DFT results

MACE-MPA-0 (machine-learned potential) gives ScInAl2N4 (space group Pm) a V/N of 12.7 A^3/atom. PBE+D3(BJ) gives LiAgCl2 (space group R-3m) a calculated lowest direct bandgap of 3.150 eV. r²SCAN predicts that a two-dimensional crystal of Ge2Sc2S5 has an E_vac − E_VBM of 6.16 eV. r²SCAN predicts that AgPd6AuSn4 (space group P-3m1) (at 6 GPa) (remark: doubtful) has a DOS within ~0.4 eV of EF of 0.302 states/eV per atom. HSE06@PBE predicts that HgIn2Se4 (mercury indium selenide) (space group Aem2) has a calculated lowest direct bandgap of 1.075 eV. In experiments on HgIn2Se4 (I-4), the band gap is 1.58 eV (experimental column of Table 2). DFT-LDA gives BaFe2S3 (space group Cmcm) a ρ_calc of 5.243 g/cm3, a mean nearest-neighbor separation of 2.286 Å, an a of 8.480 Å, a cell length b of 10.20 Å, a cell parameter along the c axis of 5.056 Å and an average distance from the S site to the atoms in its nearest-neighbour shell of 2.116 Å. SevenNet-0 (machine-learned potential) gives ordered Hf0.5Ti0.5Se2 (space group P2_1/m) (P21/m chemical order, 25% hetero-pairs) a V/N of 22.1 A^3/atom. GGA-PBEsol gives ScSbGe2Te2 (space group P4mm) (-0.5% biaxial strain in the (001) plane) a strain-induced change in total energy of 0.471 meV per atom and an average of the two in-plane principal stresses (tension taken as positive) of -0.616 GPa.